First-principles data

WMoSi4 (P4/nmm) / r²SCAN-L / V/N: 13 Å^3/atom
YScO4 (Cm) / r²SCAN+D3(BJ)-ATM / V/N: 12 Å^3/atom
AuBiF4 (I4_1/amd) / SevenNet-l3i5 (machine-learned potential) / V/N: 16 Å^3/atom
CaO (F-43m) / mBEEF / V/N: 18 Å^3/atom [lab value: CaO (Fm-3m): volume 13.92 Å³/atom (300 K, diffraction)]
HfSn2GeO8 (Pmmm) / r2SCAN / V/N: 12 Å^3/atom
Ti3WC3N (R3m) / PBEsol / V/N: 10 Å^3/atom
Ca2RhPt3 (R-3m) / SCAN+rVV10 / V/N: 18 Å^3/atom
spinel Ni2GeO4, pressurized to 8 GPa / HSE12s / V/N: 10 Å^3/atom
In2B3As2Sb3 (R3m) / HSE06 / V/N: 22 Å^3/atom
RuO2 (Pa-3) / PET-OMAD-S (machine-learned potential) / V/N: 9 Å^3/atom [lab value: RuO2 (P42/mnm): volume 10.46 Å³/atom (diffraction)]
TaMo6 (R-3m), -2% biaxial strain in the (0001) plane / PBEsol / V/N: 15 Å^3/atom
delafossite AgAlO2 (R-3m), pressurized to 6 GPa / r²SCAN+rVV10 / V/N: 11 Å^3/atom [lab value: AgAlO2 (P63/mmc) at ambient pressure: volume 11.09 Å³/atom (diffraction)]
MoRh (P-6m2) / LDA / V/N: 14 Å^3/atom
Mg3ZnS4 (P4/mmm) / AM05 / V/N: 17 Å^3/atom
Cs2K2OI2 (I4/mmm) / MS-B86bl / V/N: 46 Å^3/atom
MgAuAl (Cmcm) / PET-OMAD-S (machine-learned potential) / V/N: 18 Å^3/atom